Computed values

Nb8Mn5Fe3 (Pm-3m, cubic) / PBEsol+SOC / magnetization M: 0.16 μB per atom
Sc4Cu2ZnAl (R-3m, rhombohedral), V_Cu^0, 32-atom supercell, referenced to the pure elements / hybrid DFT (HSE06) (remark: doubtful: it includes the strain energy of another functional's geometry) / E_f: 1.47 eV
CrPS3Te (C2/m, monoclinic), nanosheet, N = 2 layers / HISS / E_vac − E_VBM: 6.72 eV
Pt2Sn2MoWS12 (C2) / r2SCAN+rVV10 (remark: doubtful) / CBM effective mass: 0.76 mₑ
HfZr2Zn3(110) (P4/mmm, tetragonal), 4.6 Å slab / r2SCAN+SOC (remark: doubtful: it includes the strain energy of another functional's geometry) / E_surf: 1.91 J/m²
Ba5SnS6 (C2/m, monoclinic), Ba_i^0, 36-atom supercell / hybrid DFT (HSE06) / greatest distance moved by any host atom: 4.296 Å
RhIn2, (10-10) slab, ~13 Å thick, outermost In replaced by Mg / v2-sregTM / average DOS within approximately ±0.2 eV of the Fermi level: 0.464 states/eV per atom
ordered Ta0.25Nb0.75N (Amm2, orthorhombic), V_Nb^0 (site 3 of 3), 24-atom supercell, referenced to the pure elements / TM (remark: doubtful: it includes the strain energy of another functional's geometry) / E_f: 3.89 eV
Ag2AsS3(010) (Imm2, orthorhombic), 22.8 Å slab / r2SCAN+D3(BJ)-ATM / average DOS within approximately ±0.2 eV of the Fermi level: 0.362 states/eV per atom
chalcopyrite zinc germanium phosphide, Ir_Ge, 1 out of 8 / hybrid DFT (HSE06) / theoretical HOMO-LUMO energy gap ΔEHL: 0.000 eV
ZrV2Ru3(110) (P4/mmm, tetragonal), 4.2 Å slab / SevenNet-0 (machine-learned potential) / E_surf: 1.38 J/m²
Pd8CdAu7Bi2 (Cm, monoclinic) / DFT-PBEsol / average DOS within approximately ±0.4 eV of the Fermi level: 0.400 states/eV per atom / ΔE_mix vs. I4/mmm Pd4Au4Bi and I4/mmm Pd4Cd4Bi: -13.93 meV per atom
CaLa5 (P4/mmm, tetragonal) / MACE-MPA-0 (machine-learned potential) / lowest q = 0 optical phonon frequency ν_opt (minus sign if imaginary): 37.10 1/cm
WCo7Rh (Imm2) / DFT (r2SCAN) / average DOS within approximately ±0.4 eV of the Fermi level: 0.977 states/eV per atom / near-EF spin polarization: -51.23 % / maximum site-projected spin moment: 1.776 μB
rubidium aluminate (I-42d, tetragonal) / r2SCAN+D3(BJ)-ATM / atomic volume: 15.3 Å³ per atom; vs observed: RbAlO2 (Fd-3m): volume 15.47 Å³/atom (diffraction)
HfNbTi2O8 (Cmmm, orthorhombic) / hybrid DFT (HSE06) / magnetization M: 0.08 μB per atom